Calculations on KMgSb (P4/nmm) (-1.5% biaxial strain in the (110) plane) with LDA yield a V/N of 29.3 Å3/atom. Experimentally, unstrained KMgSb (P4/nmm) has a volume of 31.65 Å³/atom (diffraction).
Calculations on AgCu₂Sn (Pm, #6) with r²SCAN yield an average DOS within approximately ±0.2 eV of the Fermi level of 0.231 states/eV per atom.
With PET-OMat-S (machine-learned potential), we obtain for YInAl₂N₄ (Cm, #8) a V/N of 11.5 Å3/atom.
With HSE06@PBE, we obtain for ordered SnS₁.₂₅Se₀.₇₅ (R3m, #160) (-0.75% uniaxial strain along [1-100]) a theoretical smallest valence-to-conduction band gap at the same k-point of 1.355 eV. When unstrained SnS1.25Se0.75 (alloy, P-3m1) is measured, the optical gap is 1.71 eV (300 K, piezoreflectance).
With WC, we obtain for AsSbNP (P3m1, #156) (remark: doubtful: it includes the strain energy of another functional's geometry) a formation enthalpy of 0.60 eV/atom.
Calculations on ordered CsPbBr₁.₅I₁.₅ (Cmmm, #65) (+0.75% biaxial strain in the (010) plane) with PBE0@PBE yield a theoretical smallest valence-to-conduction band gap at the same k-point of 2.569 eV. In the lab, CsPbBr1.5I1.5 (alloy, Pnma) shows a band gap of 2.17 eV (film, 295 K, optical absorption).
With GGA-PBEsol, we obtain for BaSi2 (P6/mmm) (-1% uniaxial strain along [1-100]) an average DOS within approximately ±0.2 eV of the Fermi level of 0.558 states/eV per atom, an elastic strain energy of 0.110 meV/atom and a uniaxial stress (+ tensile, − compressive) of -0.282 GPa.
With r²SCAN, we obtain for Sn3N4 (I-43d) (remark: doubtful) a hole effective mass mh* harmonically averaged over directions of 1.326 m₀.